Q: What does r2SCAN+rVV10 give for In substituting for Ta (site 1 of 2) in Ta2CrSe4Te2 (P3m1) (1 in 8)?
A: The largest spin moment on one atom is 2.930 μB.

Q: What does SCAN+rVV10 give for NiO10Se2V2 (#2)?
A: The largest spin moment on one atom is 1.656 μB.

Q: What does hybrid DFT (HSE06) give for the CoO3Rb2 (1 1 0) surface (#64) (film 7.8 angstroms in thickness) (remark: not the ground state)?
A: The largest spin moment on one atom is 2.776 μB.

Q: What does hybrid DFT (HSE06) give for the SSbU (1 0 0) surface (#129) (film 4.0 angstroms in thickness)?
A: The largest spin moment on one atom is 2.441 μB.

Task: estimate the BEEF-vdW result for the Cl3KMn (1 0 0) surface (#127) (film 10.3 angstroms in thickness) (remark: not the ground state).
Answer: largest spin moment on one atom 4.516 μB

Task: estimate the PBEsol+U result for Cl6MnNa2Pb (#146).
Answer: largest spin moment on one atom 4.609 μB

Q: What does DFT (PBEsol) give for the (11-20) surface of PdNiF6 (R-3) (7.4 Å film)?
A: The largest spin moment on one atom is 1.565 μB.

Task: estimate the DFT (LDA) result for Al6B8CGa2N15 (#1) (remark: doubtful).
Answer: largest spin moment on one atom 0.000 μB

Q: What does rMS-RPBEl give for M'-type GdO4Ta?
A: The largest spin moment on one atom is 6.812 μB.

Task: estimate the DFT (r2SCAN) result for the Cr2GaSe8V2 (1 1 0) surface (#44) (film 15.1 angstroms in thickness).
Answer: largest spin moment on one atom 2.998 μB

Q: What does hybrid DFT (HSE06) give for TiVRuSn (F-43m)?
A: The largest spin moment on one atom is 2.658 μB.

Q: What does PBEsol+U give for ilmenite NiO3Ti (remark: not the ground state)?
A: The largest spin moment on one atom is 1.752 μB.
In the lab, it shows an ordered moment of 2.25 μB (for Ni).

Q: What does DFT (r2SCAN) give for the CrKS2 (10-10) surface (#164) (film 9.3 angstroms in thickness)?
A: The largest spin moment on one atom is 3.108 μB.

Q: What does r2SCAN+D3(BJ) give for Cs2IrO6Pd (#164) (remark: not the ground state)?
A: The largest spin moment on one atom is 1.240 μB.

Task: estimate the PBEsol+U result for a (110)-oriented film of Cl6Cs2MnTl (~8 Å thick, indexed on the ordered crystal's axes).
Answer: largest spin moment on one atom 3.969 μB

Q: What does SCAN+rVV10 give for CrNiF6 (R-3)?
A: The largest spin moment on one atom is 1.976 μB.

Q: What does DFT (PBEsol) give for the Cl6GeRbV (11-20) surface (#149) (film 9.8 angstroms in thickness)?
A: The largest spin moment on one atom is 1.960 μB.

Q: What does HISS give for blossite (Cu2O7V2) (remark: not the ground state)?
A: The largest spin moment on one atom is 0.802 μB.
Experiment gives Cu2O7V2 (Fdd2) an ordered moment of 0.84 μB (for Cu, 5 K, neutron powder diffraction).

Task: estimate the DFT (LDA) result for the CrI6LiRb2 (10-10) surface (#164) (film 13.6 angstroms in thickness).
Answer: largest spin moment on one atom 2.944 μB

Q: What does DFT (PBEsol) give for As substituting for S in Ba3SSe2 (C2/c) (1 in 6) (remark: doubtful: two programs disagree under PBEsol)?
A: The largest spin moment on one atom is 0.570 μB.

Q: What does r2SCAN+rVV10 give for Al4Mn3O12Y (#204) (remark: not the ground state)?
A: The largest spin moment on one atom is 3.761 μB.

Q: What does r2SCAN+rVV10 give for an atomically thin sheet of CoC4N2H4Cl2 (#65) (3 ML)?
A: The largest spin moment on one atom is 2.611 μB.

Q: What does HSE12s give for CuTe4Ti2 (#141) (remark: doubtful: the cells may be in different spin or electronic states, so their differences needn't come from the stated change)?
A: The largest spin moment on one atom is 0.968 μB.

Task: estimate the HSE03 result for CrHfN3Ti (#156) (remark: not the ground state).
Answer: largest spin moment on one atom 2.340 μB